Calculated properties

- cubic KBiSe₂ [#227]: r²SCAN+rVV10 magnetization M 0.00 μB per atom
- triclinic BaSi₅BO₂N₇ [#1], Arᵢ center: the study of a defect (r²SCAN, against HSE06's band edges) defect formation energy at mid-gap under the most favorable growth conditions 4.28 eV, formation energy of the interstitial with the Fermi level at midgap, referenced to the pure element 4.28 eV
- triclinic V₆CN [#1]: r2SCAN meta-GGA theoretical density 6.03 g/cc, energy relative to competing phases 63 meV/atom, cohesive energy of the solid 5.63 eV atom⁻¹, Fermi-level density of states 0.67 per eV per atom
- rhombohedral CsK₂Cu₃P₂ [#166]: HSE06 hybrid DFT calculated lowest direct bandgap 1.99 eV, calculated E_g (with SOC) 1.99 eV
- monoclinic Sc₂Si₂S₇ [#5]: r2SCAN meta-GGA theoretical density 2.53 g/cc, cohesive energy of the solid 4.71 eV atom⁻¹
- Re3TcC2 [P-3m1]: r2SCAN meta-GGA magnetization M 0.00 μB per atom
- KBC7 [P-6m2], (0001) surface: r²SCAN+rVV10 surface energy 0.48 J/m2
- tetragonal La₃SiBr₂ [#139]: r²SCAN+rVV10 average volume per atom 29.0 Å3/atom
- marcasite-type RuSb₂: HSE06 hybrid DFT calculated lowest direct bandgap 0.90 eV; vs expt.: smallest direct gap = 0.79 eV (orthorhombic marcasite-type, single crystal, along c, infrared reflectivity)
- monoclinic FePtP₆ [#13]: r2SCAN meta-GGA theoretical density 6.08 g/cc, energy relative to competing phases 135 meV/atom, cohesive energy of the solid 4.22 eV atom⁻¹
- Ti5O2 [C2/c]: r2SCAN meta-GGA magnetization M 0.00 μB per atom
- RuW2O6 [P42/mnm]: r2SCAN meta-GGA theoretical density 9.56 g/cc, energy relative to competing phases 195 meV/atom, cohesive energy of the solid 6.22 eV atom⁻¹